Calculated properties

Calculations on Zn8Ta3Hf [P3m1, #156] with MACE-MPA-0 (machine-learned potential) yield a volume of 15.2 Å3/atom.
Calculations on TiW2S5Te [Cm, #8] ((001) biaxial strain, ε = -0.5%) with rev-vdW-DF2 yield a volume of 19.7 Å3/atom.
With rVV10, we obtain for Sb4Te2S [R-3m, #166] a volume of 31.7 Å3/atom.
Calculations on Ta6V6PdPt3 [R3] with PBEsol yield a volume of 15.2 Å3/atom.
In experiments on unstrained Bi2Se3 (R-3m), the volume is 28.38 Å³/atom (diffraction). With HSE06+D3, we obtain for rhombohedral bismuth(III) selenide [R-3m, #166] (under uniaxial strain of +3% in the [1-100] direction) a volume of 29.4 Å3/atom.
Calculations on CdHgSSe [P2221] with PBEsol yield a volume of 26.9 Å3/atom.
Calculations on CS2 (carbon disulphide) [P42/mnm, #136] (at a pressure of 1.5 GPa) with HSE06+D3(BJ) yield a volume of 22.7 Å3/atom.
Calculations on RuCoFeGe [P3m1, #156] (P3m1 ordered phase, 67% dissimilar pairs) with PET-OMat-S (machine-learned potential) yield a volume of 12.7 Å3/atom.
Calculations on Be4CsAs3 [P4/mmm, #123] with PBEsol yield a volume of 18.3 Å3/atom.
With GFN1-xTB (tight binding), we obtain for SnGe12Si3 [Pm, #6] a volume of 24.3 Å3/atom.
Calculations on TiSSe [Pc] with r2SCAN yield a volume of 27.6 Å3/atom.
Experimentally, Pt2CoCr (P4/mmm) has a volume of 13.66 Å³/atom (diffraction). With HSE06, we obtain for Pt2CoCr [P4/mmm, #123] (remark: doubtful) a volume of 14.4 Å3/atom.
With r2SCAN, we obtain for GaAlSTeSe [P1] (P1 order with 36% unlike pairs) a volume of 26.7 Å3/atom.
In experiments on PdBa2O3 (Immm), the volume is 17.39 Å³/atom (diffraction). Calculations on PdBa2O3 [Immm, #71] with MACE-MPA-0 (machine-learned potential) yield a volume of 18.2 Å3/atom.
Calculations on RuRbS2 [C2/c, #15] (at a pressure of 3 GPa) with PET-OMat-S (machine-learned potential) yield a volume of 24.6 Å3/atom.
Calculations on CdAg2SiS2Se2 [C2, #5] (under uniaxial strain of +1.6% in the [010] direction) with PBEsol yield a volume of 23.2 Å3/atom.
With HSEsol+SOC, we obtain for VTaZr2Ge2 [Immm, #71] a volume of 17.2 Å3/atom.
Calculations on PtNa2C6N6 [P-31m, #162] with r2SCAN yield a volume of 16.8 Å3/atom.
Calculations on AlMo3C2 MAX phase with PBEsol yield a volume of 12.2 Å3/atom.
Calculations on B3AlNAs3 [P3m1, #156] with LDA yield a volume of 13.2 Å3/atom.
With r2SCAN+rVV10, we obtain for Hf3Zr3PtNi [R3] a volume of 19.3 Å3/atom.
With PET-OMat-S (machine-learned potential), we obtain for BiGe6As [R3m, #160] a volume of 22.6 Å3/atom.
With MACE-MPA-0 (machine-learned potential), we obtain for Al4Au3Ru [P4/mmm, #123] a volume of 15.4 Å3/atom.
With r2SCAN, we obtain for Al3NiOs2U3 [P-62m, #189] (remark: doubtful) a volume of 18.3 Å3/atom.